DFT results

orthorhombic strontium stannate in Imma, no. 74 | B3LYP+SOC | calculated maximum gap around the Fermi energy: 3.498 eV | calculated HOMO-LUMO energy gap ΔE_HL: 3.498 eV; vs experiment: SrSnO3 (Pnma): band gap 3.93 eV
hexagonal Zn2Mo3O8 in P6_3mc, no. 186, Sn on the Mo site (SnMo), substitution level 1/6 | HSE06 (remark: doubtful: this method may have relaxed the cell to another structure than the given one) | calculated maximum gap around the Fermi energy: 1.359 eV | calculated HOMO-LUMO energy gap ΔE_HL: 1.359 eV; vs experiment: undoped Zn2Mo3O8 (polar hexagonal A2Mo3O8 (kamiokite type), P63mc): band gap 1.75 eV (single crystal, optical transmittance)